HSE run on Gd2BiO2 in I4/mmm, -0.5% uniaxial strain along [001] finished: computed energy band gap = 0.00 eV
HSE06+D3 run on AsSeBr in No. 11 (remark: without LO-TO splitting) finished: ω_max(Γ) = 272 cm^-1
optB88-vdW run on fluorite-type PtSn2, -1.2% biaxial strain in the (110) plane finished: lowest optical phonon frequency at Γ (imaginary shown as negative) = 110.0 cm^-1
PET-MAD-S 1.6 (machine-learned potential) run on Ba2AuP in No. 225 finished: lowest optical phonon frequency at Γ (imaginary shown as negative) = 66.14 cm^-1
WC run on Li6AsSb in No. 187 finished: harmonic average of the effective mass of holes over crystal directions = 0.403 mₑ
GGA-PBEsol run on SrSn4Se5 in No. 71, -1% uniaxial strain along [010] finished: lowest optical phonon frequency at Γ (imaginary shown as negative) = 38.42 cm^-1
GGA-PBEsol run on MoV2C2 in No. 166 finished: c33 = 433.6 GPa, c44 = 110.1 GPa, Hill-averaged Poisson ratio = 0.272, aggregate compressional wave velocity V_P = 7.940 km s⁻¹, transverse wave speed c_T in a polycrystalline solid = 4.445 km s⁻¹, Debye temperature from elastic constants = 672.6 K
PBE0-1/3 run on InGaS3 in No. 36, -3% uniaxial strain along [100] finished: computed E_g (direct) = 4.253 eV; vs measured: unstrained InGaS3 (P61): band gap = 2.73 eV (imaging spectroscopic ellipsometry)